HSE06 predicts that tetragonal Tl₃PbBr₅ has a theoretical direct gap Eg^dir of 3.50 eV.
HSE06+D3 gives Al₄O₅Cl₂ (Immm) a theoretical direct gap Eg^dir of 5.92 eV, a crystal density of 3.34 g/cc and a ΔE vs. competing phases of 95 meV/atom.
HSE06 gives KSnCl₃ (Pnma) a theoretical direct gap Eg^dir of 4.12 eV.
HSE06 predicts that PbC₂O₄ (P4₂/mnm) has a theoretical direct gap Eg^dir of 3.66 eV.
HSE06+D3 gives TlAgI₂ (I4/mcm) a theoretical direct gap Eg^dir of 1.86 eV, a theoretical E_gap with SO coupling of 1.56 eV, a crystal density of 7.43 g/cc and a ΔE vs. competing phases of -8 meV/atom.
r²SCAN predicts that CsCuHgS₂ (Cm) has a theoretical direct gap Eg^dir of 0.69 eV.
HSE06 predicts that CsSrF₃ (Pnma) has a theoretical direct gap Eg^dir of 8.51 eV.
HSE06 predicts that Ag2Se (P63/m) has a theoretical direct gap Eg^dir of 2.51 eV. In the lab, Ag2Se (P212121) shows a band gap of 0.2 eV (polycrystal).
r2SCAN0 predicts that high-pressure clinoenstatite (MgSiO3) (C2/c) has a theoretical direct gap Eg^dir of 8.20 eV and a crystal density of 3.36 g/cc. In the lab, MgSiO3 (enstatite, Pbca) shows a band gap of 8.8 eV (300 K, normal-incidence specular reflectance). In the lab, MgSiO3 (high clinoenstatite (triclinic)) shows a density of 3.075 g/cm³ (298 K).
HSE06 gives LiBiBeO3 (P-1) a theoretical direct gap Eg^dir of 4.61 eV.
r2SCAN+rVV10 predicts that Si₉O₁₆(OH)₄ (C2) has a theoretical direct gap Eg^dir of 6.45 eV.
HSE06 gives Ag₂BaS₂ (P-3m1) a theoretical direct gap Eg^dir of 1.97 eV.
HSE06 predicts that CsK(ClO4)2 (I-4m2) has a theoretical direct gap Eg^dir of 7.48 eV, a crystal density of 2.87 g/cc and a ΔE vs. competing phases of 82 meV/atom.
PBE predicts that Cs₅GdS₄ (P-42₁c) has a theoretical direct gap Eg^dir of 2.23 eV.
HSE06 gives Cs₂CdGeBr₆ (P4mm) a theoretical direct gap Eg^dir of 2.91 eV.
HSE06 predicts that CaBr₂ (C2/c) has a theoretical direct gap Eg^dir of 5.93 eV.
r²SCAN predicts that Cr₂ThO₆ (C2/m) has a theoretical direct gap Eg^dir of 0.57 eV.
r2SCAN+U predicts that CoAlO3 (P21/c) has a theoretical direct gap Eg^dir of 2.61 eV.
HSE06 gives Tl₂O (R-3m) a theoretical direct gap Eg^dir of 1.28 eV.
HSE06 predicts that Cd₃SbI₃ (Amm2) has a theoretical direct gap Eg^dir of 1.48 eV.
HSE06 predicts that Fe2P-type BaI₂ has a theoretical direct gap Eg^dir of 3.96 eV.
HSE06 gives Pb3Zn3WSi2O12F2 (P321) a theoretical direct gap Eg^dir of 4.73 eV, a theoretical E_gap with SO coupling of 4.46 eV, a crystal density of 6.37 g/cc and a ΔE vs. competing phases of 60 meV/atom.
HSE06 predicts that ordered Sr₀.₅Ca₁.₅Sn (I-42d) has a theoretical direct gap Eg^dir of 1.07 eV.
r2SCAN+rVV10 predicts that LaAc₂O₄Br (P4/mmm) has a theoretical direct gap Eg^dir of 3.19 eV.